compound	symmetry	system	method	remark	result	measured
PdCoGe$_{2}$(100) slab	Pmn2$_{1}$	d$_{slab}$ = 8.5 Å	PBE	-	work function Φ 4.43 eV	-
Mo$_{4}$SeS$_{3}$Te$_{4}$	-	Ta$_{\mathrm{Mo}}$ defect (next to 2 S, 1 Se and 3 Te) in a sheet, 1/16 substitution	PBEsol	doubtful	E$_{vac}$ − E$_{VBM}$ 5.68 eV	-
GeSc2SeTe3	Imm2	-	PBE	-	calculated band gap E$_{g}$ 0.30 eV	-
indium metal (In)	Cmce	(001) surface, d$_{slab}$ = 7.6 Å	PBE+D3(BJ)	doubtful	mean density of states in a window of roughly ±0.2 eV centred on E$_{F}$ 0.444 states/eV per atom	-
ZnCdTe$_{2}$	P3m1	neutral V$_{\mathrm{Te}}$ defect (site 2 of 6), 36-atom supercell	PBEsol	-	average outward displacement of the defect's nearest neighbors -0.004 Å; largest host-atom relaxation distance 1.157 Å	-
niobium(IV) chloride (NbCl$_{4}$)	C2/m	-	vdW-DF-cx	-	ΔH$_{f}$ -1.74 eV atom⁻¹	formation enthalpy -695 kJ/mol (298 K)
Sn$_{2}$MgGeO$_{4}$	Pm	-	rVV10	-	reciprocal of the direction-averaged inverse hole effective mass 1.163 m₀; maximum phonon frequency at Γ (simulation cell) 560.1 cm-1	-
SnTiSr$_{2}$O$_{6}$(100) slab	I4/m	d$_{slab}$ = 5.6 Å	PBEsol	-	EA 2.12 eV	-
Pd$_{2}$CaAs$_{2}$(100) slab	I4/mmm	d$_{slab}$ = 8.7 Å	PBE	doubtful	mean density of states in a window of roughly ±0.2 eV centred on E$_{F}$ 0.439 states/eV per atom	-
Fe$_{2}$CrTiS$_{4}$	P2/m	-	LDA	-	total magnetic moment per atom 0.96 μ_B/atom	-
SrBaGe$_{2}$O$_{6}$	P4/mmm	neutral Sr$_{\mathrm{Ba}}$ defect, 40-atom cell, chemical potentials of the pure elements	PBE	doubtful: it includes the strain energy of another functional's geometry	defect formation energy -0.63 eV	-
PtTe	R-3m	Au$_{\mathrm{Pt}}$ defect, 1/14 substitution	r²SCAN+rVV10	-	mean density of states in a window of roughly ±0.4 eV centred on E$_{F}$ 0.423 states/eV per atom	-
CuNa$_{3}$K$_{2}$Sb$_{2}$	R3m	-	SevenNet-0 (machine-learned potential)	-	ΔH$_{f}$ -0.38 eV atom⁻¹	-
Al$_{3}$BAs$_{4}$(11-20) slab	R3m	d$_{slab}$ = 3.8 Å	LDA	-	E$_{vac}$ − E$_{VBM}$ 5.61 eV	-
SnSi$_{5}$C$_{6}$	P31m	Fe$_{\mathrm{Si}}$ defect (site 2 of 2), 1/15 substitution	PBE	doubtful	substitutional energy 3.64 eV	-
RbKSn8P6O24	R3	-	PBE	-	reciprocal of the direction-averaged inverse hole effective mass 2.188 m₀; ΔE$_{mix}$ vs. R3c KSn$_{4}$P$_{3}$O$_{12}$ and R3c RbSn$_{4}$P$_{3}$O$_{12}$ 0.755 meV atom⁻¹	-
K2SeBr3Cl3	R-3m	-	r²SCAN+D3(BJ)	doubtful	average electron effective mass 0.43 m₀	-
AlZnScO$_{4}$	R3m	Hg$_{\mathrm{Al}}$ defect, 1/4 substitution	PBEsol	doubtful	lattice parameter c 25.33 Å	-
Si$_{3}$H	P-3m1	sheet, 1-layer-thick film	rev-vdW-DF2	-	average electron effective mass 0.22 m₀	-
AlAg	R-3m	neutral V$_{\mathrm{Al}}$ defect, 32-atom supercell	LDA+SOC	-	mean density of states in a window of roughly ±0.4 eV centred on E$_{F}$ 0.360 states/eV per atom	-
Sn$_{4}$Cu$_{3}$Au(010) slab	C2/m	d$_{slab}$ = 10.5 Å	r2SCAN	doubtful: it includes the strain energy of another functional's geometry	surface energy per unit area 0.84 J/m^2	-
PdRb$_{2}$C$_{2}$	P-3m1	-	PBE	-	mean atomic volume 27.6 Å³/atom	volume 26.30 Å³/atom (diffraction)
Ga$_{4}$ZnCdO$_{8}$	F-43m	Pb$_{\mathrm{Ga}}$ defect, 1/8 substitution	LDA	doubtful: it includes the strain energy of another functional's geometry	substitutional energy 3.76 eV	-
FeMn$_{3}$	Pm-3m	-	LDA	-	mean atomic volume 10.0 Å³/atom	-